DFT results

CaSr₅Sb₄ (C2/m) by r2SCAN and r2SCAN+rVV10 (remark: has imaginary modes) -> high-frequency dielectric constant ε_∞ 8.64, index of refraction (n) 2.94, birefringence Δn 0.299, sub-gap reflectivity R 0.242, electronic contribution to the polarizability 64.8 Å³ per formula unit, ω_LO,max 179 cm⁻¹
TiSr₂O₄ (P2₁/c) by HSE06 -> high-frequency dielectric constant ε_∞ 3.31, index of refraction (n) 1.82, birefringence Δn 0.046, sub-gap reflectivity R 0.084, electronic contribution to the polarizability 11.2 Å³ per formula unit; vs experimental value: TiSr2O4 (I4/mmm): electronic permittivity = 4.5 (powder, infrared reflectivity fit)
BaVSbO6 (P-31c) by r2SCAN -> high-frequency dielectric constant ε_∞ 4.32, lattice contribution to the static dielectric constant 20.5, index of refraction (n) 2.08, birefringence Δn 0.342, sub-gap reflectivity R 0.123, electronic contribution to the polarizability 16.8 Å³ per formula unit
Au₆K₄S₅ (P6̄2c) by r2SCAN and r2SCAN+rVV10 -> high-frequency dielectric constant ε_∞ 4.96, lattice contribution to the static dielectric constant 2.57, index of refraction (n) 2.23, birefringence Δn 0.171, sub-gap reflectivity R 0.145, electronic contribution to the polarizability 52.6 Å³ per formula unit
BaTa₂O₁₁As₂ (R3̄m) by r2SCAN (remark: has imaginary modes) -> high-frequency dielectric constant ε_∞ 3.60, index of refraction (n) 1.90, birefringence Δn 0.083, sub-gap reflectivity R 0.096, electronic contribution to the polarizability 27.5 Å³ per formula unit, ω_LO,max 1076 cm⁻¹
BaCaGeSe4 (P21/m) by HSE06 -> high-frequency dielectric constant ε_∞ 5.44, index of refraction (n) 2.33, birefringence Δn 0.051, sub-gap reflectivity R 0.160, electronic contribution to the polarizability 28.3 Å³ per formula unit
Y₂Cl₃ (C2/m) by r2SCAN and r2SCAN+rVV10 -> high-frequency dielectric constant ε_∞ 6.63, lattice contribution to the static dielectric constant 3.13, index of refraction (n) 2.57, birefringence Δn 0.641, sub-gap reflectivity R 0.194, electronic contribution to the polarizability 19.9 Å³ per formula unit
Mg₂Bi₃Sb₃O₁₄ (R3̄m) by r2SCAN (remark: has imaginary modes) -> high-frequency dielectric constant ε_∞ 4.76, index of refraction (n) 2.18, birefringence Δn 0.006, sub-gap reflectivity R 0.138, electronic contribution to the polarizability 37.2 Å³ per formula unit, ω_LO,max 748 cm⁻¹
Mg₂SmH₇ (P4₁2₁2) by HSE06 -> high-frequency dielectric constant ε_∞ 5.66, index of refraction (n) 2.38, birefringence Δn 0.025, sub-gap reflectivity R 0.167, electronic contribution to the polarizability 13.0 Å³ per formula unit
VO₃ (C2/m) by HSE06 -> high-frequency dielectric constant ε_∞ 3.69, index of refraction (n) 1.92, birefringence Δn 0.462, sub-gap reflectivity R 0.099, electronic contribution to the polarizability 6.14 Å³ per formula unit
BaMo₄O₁₆P₂ (I4̄2m) by HSE06 -> high-frequency dielectric constant ε_∞ 3.52, index of refraction (n) 1.88, birefringence Δn 0.088, sub-gap reflectivity R 0.093, electronic contribution to the polarizability 34.3 Å³ per formula unit
LiZn(CO₃)(OH) (Pmn2₁) by HSE06 -> high-frequency dielectric constant ε_∞ 2.42, index of refraction (n) 1.56, birefringence Δn 0.148, sub-gap reflectivity R 0.047, electronic contribution to the polarizability 6.40 Å³ per formula unit
argyrodite Li₆O₅PBr by r2SCAN -> high-frequency dielectric constant ε_∞ 2.73, lattice contribution to the static dielectric constant 6.63, index of refraction (n) 1.65, birefringence Δn 0.000, sub-gap reflectivity R 0.061, electronic contribution to the polarizability 12.4 Å³ per formula unit
Ho₃NdS₆ (P2₁/m) by HSE06 -> high-frequency dielectric constant ε_∞ 6.05, index of refraction (n) 2.46, birefringence Δn 0.040, sub-gap reflectivity R 0.178, electronic contribution to the polarizability 35.0 Å³ per formula unit
Li₃P₇ (P2₁2₁2₁) by HSE06 -> high-frequency dielectric constant ε_∞ 5.95, index of refraction (n) 2.44, birefringence Δn 0.018, sub-gap reflectivity R 0.175, electronic contribution to the polarizability 29.3 Å³ per formula unit
Ag2ZnCoF6 (P21/c) by r2SCAN+U and HSE06 -> high-frequency dielectric constant ε_∞ 2.68, lattice contribution to the static dielectric constant 6.01, index of refraction (n) 1.64, birefringence Δn 0.006, sub-gap reflectivity R 0.059, electronic contribution to the polarizability 10.7 Å³ per formula unit
Ta₂Mn₂Mg₂O₉ (P3̄c1) by r2SCAN+U and HSE06 -> high-frequency dielectric constant ε_∞ 3.93, lattice contribution to the static dielectric constant 10.0, index of refraction (n) 1.98, birefringence Δn 0.011, sub-gap reflectivity R 0.109, electronic contribution to the polarizability 20.0 Å³ per formula unit
eldfellite-type NaVS₂O₈ by HSE06 -> high-frequency dielectric constant ε_∞ 2.70, index of refraction (n) 1.64, birefringence Δn 0.112, sub-gap reflectivity R 0.059, electronic contribution to the polarizability 12.8 Å³ per formula unit
CrP₂O₈ (C2/c) by r2SCAN+U and HSE06 -> high-frequency dielectric constant ε_∞ 3.60, lattice contribution to the static dielectric constant 5.90, index of refraction (n) 1.90, birefringence Δn 0.256, sub-gap reflectivity R 0.096, electronic contribution to the polarizability 15.6 Å³ per formula unit
ZrO2 (P42/nmc) by r2SCAN -> high-frequency dielectric constant ε_∞ 5.07, lattice contribution to the static dielectric constant 50.8, index of refraction (n) 2.25, birefringence Δn 0.132, sub-gap reflectivity R 0.148, electronic contribution to the polarizability 4.66 Å³ per formula unit; vs experimental value: electronic permittivity = 4.9 (tetragonal, orientation average); ZrO2 (baddeleyite, P21/c): size of the birefringence = 0.07 (single crystal, at 589 nm); ZrO2 (tetragonal, P42/nmc): refractive index = 2.05 (film, visible region, approximate)
Ga₂BaTeO₆ (C2/c) by HSE06 -> high-frequency dielectric constant ε_∞ 3.40, index of refraction (n) 1.84, birefringence Δn 0.125, sub-gap reflectivity R 0.088, electronic contribution to the polarizability 16.6 Å³ per formula unit
IrSrF₆ (Fm3̄m) by HSE06 -> high-frequency dielectric constant ε_∞ 1.98, index of refraction (n) 1.41, birefringence Δn 0.000, sub-gap reflectivity R 0.029, electronic contribution to the polarizability 9.63 Å³ per formula unit
C5A3 (Al₆Ca₅O₁₄) by HSE06 -> high-frequency dielectric constant ε_∞ 2.81, index of refraction (n) 1.68, birefringence Δn 0.005, sub-gap reflectivity R 0.064, electronic contribution to the polarizability 28.5 Å³ per formula unit
ReBr₃ (R3̄m) by HSE06 -> high-frequency dielectric constant ε_∞ 4.81, index of refraction (n) 2.19, birefringence Δn 0.177, sub-gap reflectivity R 0.140, electronic contribution to the polarizability 15.9 Å³ per formula unit
Ag(AsF6)2 (P-1) by r2SCAN+rVV10 and HSE06 -> high-frequency dielectric constant ε_∞ 2.27, lattice contribution to the static dielectric constant 2.28, index of refraction (n) 1.51, birefringence Δn 0.116, sub-gap reflectivity R 0.041, electronic contribution to the polarizability 13.5 Å³ per formula unit
scheelite-type ZrGeO₄ by HSE06 -> high-frequency dielectric constant ε_∞ 4.28, index of refraction (n) 2.07, birefringence Δn 0.053, sub-gap reflectivity R 0.121, electronic contribution to the polarizability 7.84 Å³ per formula unit
Y2V2O7 (P-1) by HSE06 -> high-frequency dielectric constant ε_∞ 4.41, index of refraction (n) 2.10, birefringence Δn 0.521, sub-gap reflectivity R 0.126, electronic contribution to the polarizability 20.3 Å³ per formula unit
SrB₄O₇ (Pmn2₁) by HSE06 -> high-frequency dielectric constant ε_∞ 2.98, index of refraction (n) 1.73, birefringence Δn 0.004, sub-gap reflectivity R 0.071, electronic contribution to the polarizability 9.54 Å³ per formula unit; vs experimental value: refractive index = 1.7353 (at 589 nm, middle principal value)
Nb₂SrBa₃O₉ (P6₃/m) by HSE06 -> high-frequency dielectric constant ε_∞ 3.65, index of refraction (n) 1.91, birefringence Δn 0.093, sub-gap reflectivity R 0.098, electronic contribution to the polarizability 27.7 Å³ per formula unit
ZnAlAsSe (R3m) by r2SCAN -> high-frequency dielectric constant ε_∞ 7.30, lattice contribution to the static dielectric constant 2.66, index of refraction (n) 2.70, birefringence Δn 0.024, sub-gap reflectivity R 0.211, electronic contribution to the polarizability 14.7 Å³ per formula unit
WO(PO4) (P212121) by r2SCAN+U and HSE06 -> high-frequency dielectric constant ε_∞ 4.18, lattice contribution to the static dielectric constant 6.53, index of refraction (n) 2.04, birefringence Δn 0.337, sub-gap reflectivity R 0.118, electronic contribution to the polarizability 11.9 Å³ per formula unit
CaAuF5 (P-1) by HSE06 -> high-frequency dielectric constant ε_∞ 2.17, index of refraction (n) 1.47, birefringence Δn 0.164, sub-gap reflectivity R 0.037, electronic contribution to the polarizability 7.96 Å³ per formula unit